{"compound": "BaTeBr", "space_group": "Immm", "method": "optPBE-vdW", "volume [Å³/atom]": 40.3}
{"compound": "CsCl-type cesium iodide", "system": "at 2 GPa", "lab value": "CsI (Pm-3m) at ambient pressure: highest zone-centre phonon = 63.71 cm⁻¹ (measured phonon dispersion)", "method": "r2SCAN", "remark": "without LO-TO splitting", "top optical phonon [cm-1]": 78}